Calculated properties

hybrid DFT (HSE06) gives BaLi₄Sb₂ in R-3m, no. 166 a theoretical minimum direct band gap of 1.675 eV and a hole conductivity effective mass (directional harmonic mean) of 0.330 m_0. SOGGA11-X gives Mg2In2Se3Te2 in P-3m1 a theoretical minimum direct band gap of 3.885 eV. DFT (r2SCAN) gives K₂CdGe in Cmcm, no. 63 a theoretical minimum direct band gap of 0.506 eV. hybrid DFT (HSE06) gives ordered SrMg₀.₅Cd₁.₅SbBi in Cm, no. 8 a theoretical minimum direct band gap of 0.605 eV. hybrid DFT (HSE06) gives Fe-langasite Sr₃Fe₃Si₂SbO₁₄ (120° magnetic order) a theoretical minimum direct band gap of 4.313 eV, a highest spin magnetic moment among all atomic sites of 3.845 Bohr magnetons and a total energy with respect to the ferromagnetically initialised state of -12.71 meV per Fe atom. In experiments on Sr3Fe3Si2SbO14 (P321), the ordered moment is 4.31 μB (for Fe, 1.8 K, neutron powder diffraction). DFT (PBEsol) predicts that La₂YScO₆ in P-6m2, no. 187 has a theoretical minimum direct band gap of 1.591 eV. hybrid DFT (HSE06) gives lead zirconate (PbZrO₃) in Amm2, no. 38 a theoretical minimum direct band gap of 3.985 eV and a median of the optical transition energies of 8.072 eV. hybrid DFT (HSE06) predicts that ordered GaAs₀.₂Sb₀.₈ in I-4, no. 82 (biaxial ε_∥ = +1.5%, (110) plane) has a theoretical minimum direct band gap of 0.526 eV, a strain energy per atom of 3.925 meV atom⁻¹ and an avg. in-plane stress (+ = tension) of 1.610 GPa. Experimentally, unstrained GaAs0.2Sb0.8 (alloy, F-43m) has a band gap of 0.68 eV (polycrystal, 300 K, optical). MGGAC gives Ba₂MgUO₆ in Fm-3m, no. 225 (biaxial ε_∥ = +1%, (111) plane) a theoretical minimum direct band gap of 2.048 eV. DFT (PBEsol) gives LuSF in R-3m (+1.12% shear strain between [0001] and [11-20]) a theoretical minimum direct band gap of 3.000 eV. hybrid DFT (HSE06) gives ordered Cs₀.₂₅Rb₀.₂₅K₀.₅CaBi in I4mm, no. 107 (using the CsRbK₂Ca₄Sb₄ cell parameters) a theoretical minimum direct band gap of 1.690 eV. B3PW91 predicts that Ca₄TeSF₄ in Cmmm, no. 65 has a theoretical minimum direct band gap of 4.036 eV and a median of the optical transition energies of 7.279 eV. hybrid DFT (HSE06) predicts that Na2SiSe3 in Cmc21 has a theoretical minimum direct band gap of 3.434 eV and a hole conductivity effective mass (directional harmonic mean) of 0.999 m_0. LMBJ gives AgBC4N4 in P-43m a theoretical minimum direct band gap of 4.551 eV. DFT (r2SCAN) predicts that Sc₆AlN₇ in I4/mmm, no. 139 has a theoretical minimum direct band gap of 0.396 eV. r2SCAN+rVV10 predicts that C2H6Hg in P21/c (at 2 GPa) has a theoretical minimum direct band gap of 4.626 eV. hybrid DFT (HSE06) predicts that ordered PbSnS₀.₅Te₁.₅ in P4mm, no. 99 has a theoretical minimum direct band gap of 0.239 eV and a median of the optical transition energies of 2.274 eV. EV93 gives ordered Cd₀.₇₅Zn₀.₂₅S₀.₂₅Te₀.₇₅ in R3m, no. 160 a theoretical minimum direct band gap of 0.873 eV. hybrid DFT (HSE06) gives SrPb₄Se₄S in Immm, no. 71 (biaxial ε_∥ = -1%, (100) plane) a theoretical minimum direct band gap of 1.315 eV, a strain energy per atom of 1.904 meV atom⁻¹ and an avg. in-plane stress (+ = tension) of -1.014 GPa. hybrid DFT (HSE06) gives scheelite-type potassium pertechnetate in I4₁/a, no. 88 (biaxial ε_∥ = +1.6%, (001) plane) a theoretical minimum direct band gap of 4.798 eV. DD-RSH-CAM gives SiO2 in Cc (+3% shear strain between [010] and [001]) a theoretical minimum direct band gap of 10.88 eV. As measured, unstrained SiO2 (P42/mnm) has an optical gap of 8.75 eV (single crystal, 290 K, optical absorption threshold). r2SCAN+D3(BJ) gives H₅NCl₂ in Imm2, no. 44 a theoretical minimum direct band gap of 6.173 eV. hybrid DFT (HSE06) predicts that BaZn₇O₈ in P3m1, no. 156 has a theoretical minimum direct band gap of 2.591 eV. hybrid DFT (HSE06) gives lithium hexafluoroplumbate (Li₂PbF₆) in R3, no. 146 a theoretical minimum direct band gap of 5.657 eV. r2SCAN+D4 gives ordered Bi₂Se₁.₅Te₁.₅ in R3m, no. 160 (under uniaxial strain of +2.4% in the [11-20] direction) a theoretical minimum direct band gap of 0.401 eV. DFT (r2SCAN) predicts that Ge in P43212 has a theoretical minimum direct band gap of 0.718 eV. WC predicts that Na₂AuGaF₆ in C2/m, no. 12 (biaxial ε_∥ = +1%, (100) plane) has a theoretical minimum direct band gap of 3.141 eV. hybrid DFT (HSE06) gives YScTl₂Te₄ in P2/m, no. 10 a theoretical minimum direct band gap of 0.927 eV, an arithmetic mean of the Voigt and Reuss shear moduli of 20.79 GPa, an E_VRH of 51.71 GPa, an isotropic Poisson ratio (VRH) of 0.244, a longitudinal wave velocity of the polycrystalline aggregate of 3.061 km s⁻¹ and a polycrystalline shear wave velocity of 1.781 km s⁻¹. TASK gives C6H10N2O4 in Ibam a theoretical minimum direct band gap of 2.032 eV. vdW-DF3-opt2 predicts that Bi₂InSe₄Cl in C2/m, no. 12 has a theoretical minimum direct band gap of 1.225 eV. hybrid DFT (HSE06) gives AlGeTaO₆ in P4₂nm, no. 102 a theoretical minimum direct band gap of 3.773 eV. hybrid DFT (HSE06) gives Cs4RbKSb2 in P-62m a theoretical minimum direct band gap of 0.837 eV.